Calculated properties

At the DFT (PBE) level, NiPd3Ge2Si2 [Pm, No. 6] (remark: doubtful: it includes the strain energy of another functional's geometry) shows a formation energy of -0.4 eV/atom.
According to WC, rock-salt potassium bromide (remark: without LO-TO splitting) has a highest zone-center phonon of 108 cm-1. Experiment gives KBr (Fm-3m) a highest zone-centre phonon of 115 cm⁻¹ (film, far-infrared transmission).
At the PBE+D3(BJ) level, magnesium indium selenide [R-3m, No. 166] shows an energy relative to the I-42d structure of -45.26 meV/atom.
At the hybrid DFT (HSE06) level, In3AlSc2N6 [C2/m, No. 12] shows a calculated smallest direct gap of 3.479 eV.
According to DFT (PBEsol), NbMoRu2 [P4/mmm] (-0.75% biaxial strain in the (100) plane) has a volume of 15 Å³/atom.
According to DFT (PBEsol), B2 RuZr [Pm-3m, No. 221] (at 4 GPa) (remark: doubtful) has a mean Fermi velocity of 6.539 10⁵ m/s.
At the DFT (r2SCAN) level, ZnAg6Si [Pmm2, No. 25] shows a density of states within about 0.2 eV of the Fermi level of 0.234 states/eV per atom.
According to rev-vdW-DF2, Sr2Bi2Se5 [P-3m1] (remark: without LO-TO splitting) has a highest zone-center phonon of 189 cm-1.